{"compound": "BaMg4Si3", "space_group": "P4/mmm, no. 123", "method": "DFT (r2SCAN)", "magnetic moment [μB per atom]": 0.00}
{"compound": "K3Bi2 (110)", "space_group": "C2/c, no. 15", "method": "r²SCAN+rVV10", "work function [eV]": 2.63}
{"compound": "PdAsSe (100)", "space_group": "Pbcn, no. 60", "method": "band alignment (HSE06, as a correction to r²SCAN+rVV10)", "margin for making hydrogen at pH 7 by HSE06 [eV]": -0.68, "margin for making oxygen at pH 7 by HSE06 [eV]": 0.56, "limiting margin for splitting neutral water by HSE06 at the most stable face [eV]": -0.68}
{"compound": "YMnB", "space_group": "P4/nmm, no. 129", "method": "DFT (r2SCAN)", "remark": "another defect is cheaper", "energy of the cheapest swap of two unlike atoms [eV]": 2.81}
{"compound": "ZnGaAlO4", "space_group": "P4_122, no. 91", "method": "DFT (r2SCAN)", "density [g/cm³]": 5.44, "cohesive energy [eV/atom]": 5.20}
{"compound": "orthorhombic ZnSb", "method": "r²SCANh", "calculated band gap [eV]": 0.73, "measured": "band gap 0.56 eV (orthorhombic, 0 K)"}
{"compound": "YMgGa (11-21)", "space_group": "P-62m, no. 189", "method": "r²SCAN+rVV10", "surface energy [J/m²]": 1.34}
{"compound": "CsLaCdSe3", "space_group": "Cmcm, no. 63", "method": "r²SCAN+rVV10", "density [g/cm³]": 5.14, "energy above competing phases [meV/atom]": -8, "cohesive energy [eV/atom]": 4.05}
{"compound": "Tl3AsSe3", "space_group": "R3m, no. 160", "method": "hybrid DFT (HSE06)", "calculated band gap [eV]": 1.02, "measured": "band gap 1.3 eV"}
{"compound": "ScRu2Sb (331)", "space_group": "Fm-3m, no. 225", "method": "r²SCAN+rVV10", "work function [eV]": 3.86}
{"compound": "La4NiIr3", "space_group": "Pmm2, no. 25", "method": "DFT (r2SCAN)", "magnetic moment [μB per atom]": 0.00}
{"compound": "BiCd15Se16", "space_group": "Im-3m, no. 229", "method": "B3LYP", "calculated band gap [eV]": 0.00}
{"compound": "La6ZnSi2", "space_group": "Immm, no. 71", "method": "DFT (r2SCAN)", "shear modulus [GPa]": 22, "Young's modulus [GPa]": 54}
{"compound": "hübnerite (MnWO4)", "system": "start: HSE06", "method": "DFT (HSE06)", "band gap of the HSE06 run from which G0W0 starts [eV]": 3.34}
{"compound": "BaSr3O4", "space_group": "Pm-3m, no. 221", "method": "the study of doping limits (r²SCAN, against HSE06's band edges)", "n-type doping limit below the conduction-band bottom [eV]": 0.04, "p-type doping limit above the valence-band top [eV]": 0.00}
{"compound": "Cu2ZnSiSe2S2", "space_group": "Pc, no. 7", "method": "hybrid DFT (HSE06)", "calculated least direct gap [eV]": 2.59}
{"compound": "CdSnGeAsP (001)", "space_group": "P1, no. 1", "method": "r²SCAN+rVV10", "surface energy [J/m²]": 0.73}
{"compound": "PaZr2", "space_group": "Cmcm", "method": "r²SCAN+rVV10", "magnetic moment [μB per atom]": 0.00}
{"compound": "Cd2TeSe (112)", "space_group": "P-4m2, no. 115", "system": "atoms: as cut", "method": "HSE06, as a correction to r²SCAN+rVV10", "ionisation energy by HSE06 [eV]": 5.30, "electron affinity by HSE06 [eV]": 3.88}
{"compound": "Al4SnBi2Te", "space_group": "I-42m", "method": "r²SCAN+rVV10", "bulk modulus [GPa]": 47}
{"compound": "AgSbS", "space_group": "Pnma, no. 62", "method": "a search for surface states (r²SCAN+rVV10)", "remark": "may differ on a face or cut of like energy; a narrow gap among heavy atoms, without spin-orbit coupling", "calculated reach of empty surface states into the gap [eV]": 0.00, "calculated reach of filled surface states into the gap [eV]": 0.00, "calculated part of the gap that surface states fill [eV]": 0.00}
{"compound": "monoclinic CuO", "method": "r²SCAN+U", "largest atomic moment [μB]": 0.64, "magnetisation [T]": 0.00, "measured": "ordered moment 0.68 μB (monoclinic tenorite, AF1 collinear AFM phase, for Cu, neutron diffraction)"}
{"compound": "Cs2KSbCl6", "space_group": "Fm-3m, no. 225", "method": "r²SCAN+rVV10", "formation energy [eV per atom]": -1.86}
{"compound": "Pr2Zn2I", "space_group": "P-6m2, no. 187", "method": "r²SCAN+rVV10", "formation energy [eV per atom]": -0.76}